First-principles data

Within r2SCAN, the (001) surface of sodium phosphide NaP (No. 19) (5.0 Å thick) is found to have a theoretical lowest direct bandgap of 1.636 eV. Within HSE06, a 2D sheet of Ge2ZrF8 (No. 12) (3 layers thick) is found to have a theoretical lowest direct bandgap of 5.811 eV. Within HSE06, a 2D sheet of CoSI (No. 12) (2 layers thick) is found to have a theoretical lowest direct bandgap of 1.757 eV. Within HSE06, the (100) surface of CaTiN2 (Pmmn) (3.6 Å film) is found to have a theoretical lowest direct bandgap of 3.218 eV. Bi4Sb2SeTe8 (No. 8) was studied in LDA, where its theoretical lowest direct bandgap equals 0.355 eV. Within r2SCAN, the (100) surface of Ag2SiSe3 (No. 36) (12.0 Å thick) is found to have a theoretical lowest direct bandgap of 1.647 eV. When bulk Bi2Se2Te (alloy, R-3m) is measured, the band gap is 0.25 eV (ARPES at 10-80 K). The (010) surface of Bi2Se2Te (No. 71) (8.7 Å thick) was studied in HISS+SOC, where its theoretical lowest direct bandgap equals 0.574 eV. Within HISS, the (110) surface of Hg2SSe (No. 122) (6.4 Å thick) is found to have a theoretical lowest direct bandgap of 1.836 eV. A 2D sheet of RhTeBr (No. 12) (1 ML) was studied in HSE06+D3, where its theoretical lowest direct bandgap equals 2.203 eV. A 2D sheet of zirconium tin telluride ZrSnTe4 (No. 36) (2 layers thick) was studied in r2SCAN+D3(BJ), where its theoretical lowest direct bandgap equals 0.672 eV. Within LDA, the (001) surface of calcium lead telluride Ca4PbTe5 (No. 139) (15.8 Å thick) is found to have a theoretical lowest direct bandgap of 1.227 eV. SrAsH (No. 11) was studied in HSE06, where its theoretical lowest direct bandgap equals 1.395 eV and its harmonic mean of the directional hole effective masses equals 0.274 m0.